Relaxed structures from a DFT study of Ca on C's site in SiC (F-43m); Ca relaxed off the site

They can include metastable forms, forms that only their symmetry keeps from distorting, and reference structures, such as a clean host or a free molecule. Many lattices were held, and may come from another functional.

A supercell with the defect (31 C, 1 Ca and 32 Si atoms, charge +2), relaxed in r2SCAN:
64
Lattice="0 8.7081 0 -8.7081 0 0 0 0 8.7081" pbc="T T T"
Si -0.207 0.01 0.009
Si -6.544 6.548 0.017
Ca -6.657 1.09 1.089
C -3.248 1.089 1.088
C -5.399 3.286 1.079
C -1.138 3.296 1.055
C -7.621 5.443 1.088
C -3.248 5.443 1.088
C -5.399 7.601 1.096
C -1.138 7.59 1.12
Si -4.285 2.189 2.188
Si -0.208 2.168 2.167
Si -6.544 4.339 2.158
Si -2.179 4.365 2.18
Si -4.307 6.476 2.203
Si -0.013 6.515 2.177
Si -2.203 8.679 2.206
Si -6.048 8.135 2.75
C -7.637 3.189 3.188
C -5.399 1.08 3.284
C -1.138 1.057 3.295
C -3.25 3.273 3.272
C -5.458 5.404 3.266
C -1.088 5.431 3.262
C -7.67 7.578 3.308
C -3.254 7.593 3.292
Si -6.544 2.159 4.337
Si -4.347 4.349 4.348
Si -0.02 4.326 4.325
Si -0.013 0 4.371
Si -2.179 2.181 4.364
Si -6.532 6.474 4.411
Si -2.159 6.517 4.368
Si -4.307 8.682 4.409
C -7.621 1.089 5.442
C -3.248 1.089 5.442
C -5.458 3.267 5.403
C -1.088 3.263 5.43
C -7.656 5.443 5.442
C -3.268 5.443 5.442
C -5.458 7.62 5.481
C -1.088 7.623 5.454
Si -6.544 0.019 6.547
Si -4.307 2.204 6.475
Si -0.013 2.178 6.513
Si -6.531 4.412 6.473
Si -2.159 4.369 6.516
Si -4.347 6.537 6.536
Si -2.179 8.705 6.52
Si -0.02 6.56 6.559
C -5.399 1.098 7.6
C -1.138 1.121 7.589
C -7.67 3.309 7.576
C -3.254 3.294 7.592
C -5.458 5.482 7.618
C -1.088 5.455 7.622
C -3.25 7.613 7.612
C -7.637 7.697 7.696
Si -6.048 2.751 8.134
Si -2.203 2.207 8.678
Si -4.307 4.41 8.681
Si -0.013 4.372 8.707
Si -2.179 6.521 8.704
Si -4.285 8.698 8.696

A supercell with the defect (107 C, 1 Ca and 108 Si atoms, charge +2), relaxed in r2SCAN:
216
Lattice="0 13.0622 0 -13.0622 0 0 0 0 13.0622" pbc="T T T"
Si -0.213 0.013 0.013
Si -8.709 8.707 -0.001
Si -0.003 8.71 0.003
Si -10.89 10.889 0.026
Si -6.516 10.873 0
Si -2.209 10.864 0.003
Ca -10.998 1.087 1.09
C -7.585 1.089 1.089
C -3.28 1.088 1.089
C -9.739 3.286 1.072
C -5.439 3.275 1.089
C -1.149 3.295 1.053
C -11.974 5.438 1.075
C -7.596 5.469 1.091
C -3.278 5.456 1.082
C -9.798 7.62 1.089
C -5.436 7.619 1.088
C -1.088 7.62 1.089
C -11.974 9.801 1.102
C -7.595 9.77 1.086
C -3.278 9.783 1.095
C -1.149 11.943 1.125
C -9.738 11.952 1.105
C -5.439 11.965 1.089
Si -8.624 2.186 2.185
Si -4.36 2.182 2.181
Si -0.213 2.164 2.165
Si -10.89 4.351 2.151
Si -6.515 4.367 2.177
Si -2.209 4.375 2.175
Si -8.709 6.533 2.178
Si -4.355 6.536 2.178
Si -0.003 6.53 2.174
Si -10.886 8.693 2.184
Si -6.517 8.686 2.185
Si -2.183 8.699 2.181
Si -8.635 10.824 2.208
Si -4.364 10.867 2.186
Si -0.019 10.862 2.185
Si -6.501 13.05 2.19
Si -2.235 13.039 2.2
Si -10.406 12.494 2.746
C -11.981 3.18 3.18
C -9.738 1.073 3.287
C -5.439 1.089 3.275
C -1.149 1.053 3.296
C -7.604 3.275 3.275
C -3.271 3.266 3.267
C -9.805 5.425 3.253
C -5.439 5.445 3.269
C -1.089 5.432 3.254
C -11.978 7.612 3.266
C -7.618 7.609 3.27
C -3.264 7.612 3.269
C -9.789 9.763 3.281
C -5.441 9.777 3.275
C -1.097 9.787 3.275
C -12.016 11.91 3.33
C -7.575 11.956 3.283
C -3.294 11.955 3.285
Si -0.015 4.327 4.327
Si -10.888 6.522 4.348
Si -10.89 2.151 4.351
Si -6.516 2.178 4.367
Si -2.209 2.175 4.375
Si -8.713 4.353 4.353
Si -4.356 4.357 4.357
Si -6.528 6.527 4.358
Si -2.177 6.525 4.355
Si -8.697 8.683 4.371
Si -4.35 8.696 4.362
Si -0.01 8.692 4.36
Si -10.883 10.799 4.441
Si -6.507 10.862 4.377
Si -2.187 10.875 4.365
Si -8.635 13.031 4.415
Si -4.364 13.053 4.372
Si -0.019 13.055 4.378
C -11.974 1.075 5.438
C -9.805 3.253 5.425
C -5.439 3.268 5.445
C -1.089 3.253 5.433
C -11.978 5.419 5.419
C -7.624 5.439 5.439
C -3.264 5.44 5.44
C -9.802 7.608 5.447
C -5.442 7.614 5.446
C -1.093 7.611 5.444
C -7.595 1.091 5.47
C -3.278 1.082 5.456
C -11.991 9.759 5.481
C -7.618 9.786 5.453
C -3.267 9.788 5.451
C -9.789 11.959 5.476
C -5.441 11.965 5.462
C -1.097 11.965 5.453
Si -8.709 2.178 6.533
Si -4.356 2.179 6.536
Si -0.003 2.174 6.53
Si -10.888 4.349 6.522
Si -6.528 4.359 6.526
Si -2.177 4.355 6.525
Si -8.706 6.53 6.53
Si -4.351 6.531 6.531
Si -0.005 6.523 6.523
Si -6.525 8.701 6.538
Si -2.178 8.703 6.536
Si -4.35 10.877 6.543
Si -0.01 10.88 6.548
Si -10.886 13.055 6.546
Si -2.183 13.058 6.54
Si -10.884 8.689 6.55
Si -8.697 10.868 6.557
Si -6.517 13.054 6.553
C -9.798 1.089 7.62
C -5.436 1.089 7.62
C -1.088 1.088 7.62
C -11.978 3.266 7.613
C -7.618 3.27 7.609
C -3.264 3.269 7.612
C -9.802 5.447 7.608
C -5.442 5.446 7.614
C -1.093 5.444 7.611
C -11.98 7.62 7.62
C -7.622 7.62 7.62
C -3.266 7.62 7.62
C -9.802 9.793 7.632
C -5.442 9.793 7.626
C -1.093 9.796 7.629
C -11.978 11.973 7.627
C -7.618 11.969 7.631
C -3.264 11.971 7.628
Si -8.709 0 8.706
Si -4.355 -0.001 8.704
Si -0.003 0.004 8.71
Si -10.886 2.184 8.693
Si -6.518 2.185 8.687
Si -2.183 2.182 8.699
Si -8.697 4.372 8.682
Si -4.35 4.362 8.696
Si -0.01 4.36 8.691
Si -6.525 6.539 8.701
Si -2.178 6.537 8.703
Si -10.884 6.55 8.689
Si -8.706 8.71 8.71
Si -4.351 8.709 8.709
Si -0.005 8.717 8.717
Si -10.888 10.891 8.718
Si -6.528 10.881 8.713
Si -2.177 10.885 8.715
C -11.974 1.102 9.801
C -7.596 1.086 9.771
C -3.278 1.095 9.784
C -9.79 3.28 9.764
C -5.441 3.275 9.778
C -1.097 3.274 9.787
C -11.992 5.481 9.759
C -7.618 5.453 9.786
C -3.267 5.451 9.789
C -9.802 7.631 9.793
C -5.442 7.626 9.794
C -1.093 7.629 9.796
C -11.978 9.821 9.821
C -7.624 9.801 9.801
C -3.264 9.8 9.8
C -9.805 11.987 9.814
C -5.439 11.971 9.794
C -1.089 11.986 9.807
Si -8.636 2.208 10.825
Si -10.883 4.441 10.799
Si -10.89 0.027 10.889
Si -6.515 0 10.872
Si -2.209 0.002 10.865
Si -4.364 2.186 10.867
Si -0.019 2.185 10.861
Si -6.508 4.378 10.862
Si -2.187 4.365 10.875
Si -4.35 6.544 10.877
Si -0.01 6.548 10.88
Si -8.697 6.557 10.868
Si -10.888 8.718 10.891
Si -6.528 8.713 10.881
Si -2.177 8.715 10.885
Si -8.713 10.886 10.886
Si -4.356 10.883 10.882
Si -0.015 10.912 10.912
C -1.149 1.124 11.944
C -12.016 3.331 11.908
C -9.739 1.105 11.953
C -5.439 1.089 11.965
C -7.575 3.282 11.957
C -3.293 3.284 11.955
C -9.79 5.476 11.959
C -5.441 5.462 11.965
C -1.097 5.453 11.965
C -11.978 7.627 11.973
C -7.618 7.631 11.97
C -3.264 7.628 11.971
C -9.805 9.814 11.987
C -5.439 9.795 11.971
C -1.089 9.807 11.986
C -7.604 11.964 11.964
C -3.271 11.973 11.973
C -11.981 12.06 12.059
Si -10.407 2.746 12.494
Si -6.501 2.19 13.05
Si -2.235 2.2 13.039
Si -8.636 4.415 13.031
Si -4.364 4.372 13.053
Si -0.019 4.378 13.054
Si -10.886 6.546 13.055
Si -2.183 6.541 13.058
Si -6.518 6.553 13.054
Si -4.356 8.704 13.061
Si -8.624 13.054 13.054
Si -4.36 13.058 13.058

A supercell with the defect (31 C, 1 Ca and 32 Si atoms, charge +2), relaxed in HSE06 with r2SCAN's correction to the forces for the k-mesh:
64
Lattice="0 8.6873 0 -8.6873 0 0 0 0 8.6873" pbc="T T T"
Si -0.207 0.02 0.017
Si -6.526 6.534 0.018
Ca -6.63 1.083 1.091
C -3.24 1.086 1.087
C -5.384 3.276 1.076
C -1.134 3.287 1.053
C -7.602 5.429 1.087
C -3.236 5.429 1.087
C -5.383 7.581 1.099
C -1.135 7.572 1.121
Si -4.271 2.185 2.184
Si -0.207 2.156 2.153
Si -6.526 4.328 2.153
Si -2.169 4.354 2.175
Si -4.29 6.457 2.196
Si -0.01 6.5 2.172
Si -2.197 8.658 2.202
Si -6.03 8.116 2.744
C -7.62 3.174 3.176
C -5.383 1.073 3.279
C -1.135 1.052 3.288
C -3.241 3.265 3.267
C -5.446 5.394 3.26
C -1.084 5.417 3.256
C -7.648 7.558 3.303
C -3.249 7.572 3.288
Si -6.526 2.155 4.326
Si -4.336 4.34 4.338
Si -0.016 4.313 4.311
Si -0.01 0.001 4.36
Si -2.17 2.177 4.352
Si -6.52 6.455 4.405
Si -2.151 6.502 4.358
Si -4.29 8.665 4.403
C -7.602 1.086 5.431
C -3.236 1.086 5.432
C -5.446 3.258 5.396
C -1.084 3.255 5.419
C -7.643 5.429 5.431
C -3.261 5.429 5.431
C -1.084 7.604 5.443
C -5.446 7.601 5.466
Si -6.526 0.02 6.532
Si -4.291 2.198 6.457
Si -0.01 2.175 6.497
Si -6.519 4.406 6.454
Si -2.152 4.36 6.5
Si -4.336 6.522 6.52
Si -0.016 6.549 6.547
Si -2.169 8.685 6.506
C -5.384 1.097 7.585
C -1.134 1.12 7.574
C -7.65 3.303 7.557
C -3.25 3.286 7.575
C -1.084 5.442 7.606
C -5.446 5.465 7.602
C -3.241 7.593 7.595
C -7.62 7.685 7.686
Si -6.036 2.743 8.118
Si -2.198 2.204 8.656
Si -4.291 4.403 8.662
Si -0.01 4.363 8.686
Si -2.169 6.508 8.683
Si -4.271 8.677 8.675

A supercell with the defect (31 C, 1 Ca and 32 Si atoms, charge +2), relaxed in PBEsol with r2SCAN's correction to the forces for the k-mesh:
64
Lattice="0 8.7165 0 -8.7165 0 0 0 0 8.7165" pbc="T T T"
Si -0.199 0.017 0.015
Si -6.548 6.556 0.017
Ca -6.647 1.09 1.091
C -3.25 1.089 1.091
C -5.402 3.286 1.083
C -1.137 3.297 1.057
C -7.627 5.447 1.091
C -3.246 5.447 1.091
C -5.402 7.608 1.1
C -1.137 7.597 1.125
Si -4.287 2.192 2.19
Si -0.199 2.165 2.163
Si -6.548 4.343 2.161
Si -2.176 4.368 2.184
Si -4.305 6.479 2.202
Si -0.011 6.521 2.179
Si -2.204 8.688 2.209
Si -6.054 8.144 2.752
C -7.645 3.189 3.19
C -5.402 1.08 3.288
C -1.137 1.055 3.299
C -3.253 3.277 3.278
C -5.465 5.414 3.271
C -1.089 5.436 3.267
C -7.678 7.58 3.317
C -3.262 7.599 3.298
Si -6.548 2.163 4.341
Si -0.018 4.327 4.326
Si -0.011 0.001 4.376
Si -2.176 2.186 4.366
Si -4.35 4.356 4.354
Si -6.542 6.476 4.421
Si -2.159 6.524 4.372
Si -4.305 8.695 4.417
C -7.627 1.089 5.449
C -3.246 1.089 5.45
C -5.465 3.269 5.414
C -1.089 3.265 5.437
C -7.673 5.447 5.45
C -3.272 5.447 5.449
C -5.465 7.626 5.483
C -1.089 7.629 5.461
Si -4.306 2.205 6.478
Si -0.01 2.181 6.519
Si -6.541 4.421 6.475
Si -2.159 4.374 6.522
Si -4.35 6.543 6.541
Si -2.176 8.713 6.529
Si -6.548 0.019 6.554
Si -0.018 6.571 6.57
C -5.402 1.098 7.611
C -1.137 1.123 7.6
C -7.678 3.314 7.583
C -3.262 3.296 7.6
C -5.465 5.482 7.628
C -1.089 5.459 7.631
C -3.253 7.618 7.62
C -7.645 7.706 7.708
Si -6.053 2.754 8.143
Si -2.205 2.211 8.686
Si -4.306 4.419 8.692
Si -0.01 4.377 8.715
Si -2.176 6.531 8.711
Si -4.287 8.707 8.705
